compound, space group, system, theory, result, observed
tetragonal titanium gallium carbide Ti6Ga2C, "P4/mmm, tetragonal", +1% [001] uniaxial strain, DFT-r2SCAN, lowest optical phonon at the zone centre (negative if imaginary) 138.2 cm⁻¹, -
rhombohedral lithium iron fluoride LiFeF6, "R-3, rhombohedral", keeping the LiOsF6 lattice, DFT-r2SCAN, net moment 0.4 μB per atom, -
trigonal cadmium mercury zinc telluride Cd2HgZn3Te6, "P3m1, trigonal", -, DFT-r2SCAN, mean electron mass 0.08 electron masses, -
BaV2PdO8, P-3, -, SevenNet-l3i5 (machine-learned potential), lowest optical phonon at the zone centre (negative if imaginary) 52.89 cm⁻¹, -
tetragonal intermetallic Hf4ZrCu, "P4/mmm, tetragonal", -, DFT-r2SCAN, density 11.65 g/cm³; mean distance to the nearest neighbour 2.969 Å; lattice constant a 3.156 Å; lattice constant c 12.44 Å; mean distance from the Hf site to its first shell of neighbours 3.077 Å, -
tetragonal LiLa2AuO2Te2, "P-4m2, tetragonal", -, DFT-r2SCAN, energy of formation -2.3 eV per atom, -
trigonal lithium barium oxide Li2BaO2, "P-3m1, trigonal", -, vdW-DF-cx, volume 14 Å³ per atom, -
tetragonal YZnAsO, "P4/nmm, tetragonal", keeping the LaZnAsO lattice, DD-PBE0, calculated band gap 1.6 eV, unstrained YZnAsO (P4/nmm): band gap = 1.9 eV (optical)